Computed values

LuSBr (No. 59); rev-vdW-DF2; cell volume per atom 27.7 Å3/atom
VFe$_{3}$N (No. 123), under biaxial strain of -1% in the (110) plane; r²SCAN (remark: doubtful); N(E) within ~0.2 eV of E$_{F}$ 0.901 states/eV per atom; spin polarization ratio near the Fermi energy -54.82 %; maximum local spin moment 2.751 Bohr magnetons
VTaO$_{4}$ (No. 65), under biaxial strain of +1% in the (100) plane; GGA-PBE; N(E) within ~0.2 eV of E$_{F}$ 0.548 states/eV per atom; spin polarization ratio near the Fermi energy 97.41 %; maximum local spin moment 1.785 Bohr magnetons; energy difference ΔE with respect to the unstrained lattice 3.112 meV atom⁻¹; average in-plane stress (tensile positive) 4.342 GPa
ordered In$_{0.5}$Al$_{0.5}$Sb (No. 160); PBE+D3; minimum optical phonon frequency ω$_{min}$ at the Γ point (imaginary modes negative) 38.52 cm⁻¹
Si$_{2}$CN (No. 166); DFT-LDA; density 3.967 g cm⁻³; mean nearest-neighbor separation 2.034 Å; a 2.897 Å; lattice parameter c 14.20 Å; mean bond length between the Si site and its 6 nearest neighbours 2.049 Å
Al$_{5}$NP$_{4}$ (No. 44), -1.6% uniaxial strain parallel to [010]; PET-OMAD-S (machine-learned potential); cell volume per atom 17.8 Å3/atom
ordered Ba$_{0.5}$Ca$_{0.5}$O (No. 187); GGA-PBEsol (remark: without LO-TO splitting); highest optical phonon frequency at Γ 471 cm⁻¹
WTiSi$_{2}$ (No. 26); GGA-PBE; a 3.958 Å; lattice constant b 4.847 Å; lattice parameter c 6.058 Å; density 8.226 g cm⁻³; mean nearest-neighbor separation 2.501 Å
sodium orthothioborate (No. 15), sheared by +1.5% between the [001] and [010] axes; GGA-PBEsol; mean nearest-neighbor separation 2.243 Å; smallest first-neighbour distance of sulfur 1.831 Å; maximum distance from S to its first-shell neighbors 1.854 Å
LaLi (No. 221); DFT-LDA; cell volume per atom 26.2 Å3/atom
Ag$_{5}$CuIn$_{2}$ (No. 25); r²SCAN (remark: doubtful: it includes the strain energy of another functional's geometry); ΔE$_{f}$ -0.01 eV/atom
CdI2-type ferrous bromide (No. 164); DFT-LDA; net magnetization 1.33 Bohr magnetons per atom [observed: saturation moment per atom 1.416 μB (in a saturating field, 4.2 K, magnetization above the metamagnetic transition at 3.15 T)]